{"formula": "barium samarium indium selenide Ba2SmInSe5", "sg": "Cmc21", "case": "lattice parameters and atomic positions from r2SCAN+rVV10", "xc": "HLE17", "remark": "4f levels left out", "computed smallest direct gap [eV]": 1.53}
{"formula": "CdI2-type CoBr2", "xc": "MS2, Reuss's bound, as under hydrostatic pressure", "incompressibility [GPa]": 6, "expt.": "bulk modulus = 24.9 GPa"}
{"formula": "cesium copper niobium selenide Cs2CuNbSe4", "sg": "Fddd", "xc": "BLYP", "computed smallest direct gap [eV]": 1.89}
{"formula": "pyrite-type PtAs2", "xc": "r²SCAN+rVV10, corrected for spin-orbit coupling", "ΔH_f [eV/atom]": -0.59, "expt.": "formation enthalpy = -0.607 eV per atom (give or take 0.051, at 298 K, from decomposition pressures by torsion effusion)"}
{"formula": "CuLa3GeSe7", "sg": "P63", "xc": "r²SCAN+rVV10", "average volume per atom [Å³/atom]": 25.5, "expt.": "volume = 25.46 Å³/atom (diffraction)"}
{"formula": "α-Bi", "xc": "HSE06", "lattice parameter a [Å]": 4.515, "lattice parameter c [Å]": 12.221, "expt.": "a = 4.546, c = 11.86 Å (hex)"}
{"formula": "zircon-type VYbO4", "xc": "SCAN", "ΔH_f [eV/atom]": -3.08}
{"formula": "paraelectric SbSI", "sg": "Pnma", "xc": "MS2", "average volume per atom [Å³/atom]": 31.4, "expt.": "volume = 29.73 Å³/atom (diffraction)"}
{"formula": "WCeO4Cl", "sg": "Pc", "xc": "PBE+D3", "magnetic moment [μB per atom]": 0.14}
{"formula": "tetragonal BiOCl", "xc": "vdW-DF-cx", "remark": "without LO-TO splitting", "maximum zone-center phonon frequency (no LO-TO splitting) [cm-1]": 469}
{"formula": "alpha-P4S3", "xc": "LDA", "ΔH_f [eV/atom]": -0.12, "expt.": "formation enthalpy = -155 kJ/mol (298 K, relative to red phosphorus)"}
{"formula": "FeGe(OH)6", "sg": "P1", "xc": "PBEsol, Reuss's bound at 300 K, on the crystal relaxed again in that", "incompressibility [GPa]": 88, "expt.": "FeGe(OH)6 (tetragonal stottite, P42/n): bulk modulus = 78.4 GPa (single crystal, 300 K, high-pressure single-crystal X-ray diffraction)"}
{"formula": "gallium nitride GaN", "xc": "revPBE+D3", "static relative permittivity": 10.4, "expt.": "static permittivity = 9 (hexagonal, 298 K)"}
{"formula": "CaCu5-type Ni5La", "xc": "HSE06", "lattice parameter a [Å]": 4.993, "lattice parameter c [Å]": 4.086, "expt.": "a = 5.013, c = 3.983 Å"}
{"formula": "CdP4", "sg": "P21/c", "xc": "optB86b-vdW", "lattice parameter a [Å]": 5.272, "lattice parameter b [Å]": 5.163, "lattice parameter c [Å]": 7.662, "lattice parameter β [°]": 99.43, "expt.": "a = 5.27, b = 5.19, c = 7.66 Å (X-ray diffraction, on the paper's own axes)"}
{"formula": "β-NaFeO2-type ZnGeN2", "xc": "HSE06+D3", "ΔH_f [eV/atom]": -0.34}